First-principles data

formula	symmetry	theory	remark	result	expt.
LiSn2As2	R-3m	GGA-PBEsol	-	longitudinal sound velocity 3.49 km/s; transverse sound velocity 1.96 km/s; θ_D 225 K	-
h-YMnO3	P63cm	r2SCAN+U	-	lattice parameter a 6.138 Å; lattice parameter c 11.446 Å	a = 6.148, c = 11.44 Å (hexagonal)
pyrochlore La2Hf2O7	Fd-3m	revPBE	the highest polar mode's	TO(Γ) frequency 464 1/cm	-
delafossite CuCrO2	-	revPBE+D3	-	lattice parameter a 2.918 Å; lattice parameter c 17.415 Å	a = 2.967, c = 17.021 Å (mcconnellite, powder, microwave fired, XRD)
GdNi	Cmcm	r2SCAN+D4	-	ΔE_f -0.30 eV/atom	formation enthalpy -60 kJ/mol (by direct synthesis calorimetry)
K2Mg(CO3)2	R-3m	GGA-PBEsol	-	bulk modulus 58 GPa	bulk modulus 57 GPa (single crystal, synchrotron single-crystal XRD in a diamond-anvil cell)
chalcopyrite CuInTe2	-	LAK	-	isotropic modulus of rigidity 21.2 GPa; Young's modulus (isotropic average) 54.7 GPa; polycrystalline Poisson's ratio ν 0.289; C11 60.0 GPa; C12 34.0 GPa; C13 34.3 GPa	Young's modulus 64 GPa (chalcopyrite, ultrasound), Poisson's ratio 0.313
α-KHF2	I4/mcm	vdW-DF3-opt2	-	volume 13.3 Å3/atom	volume 13.68 Å³/atom (diffraction)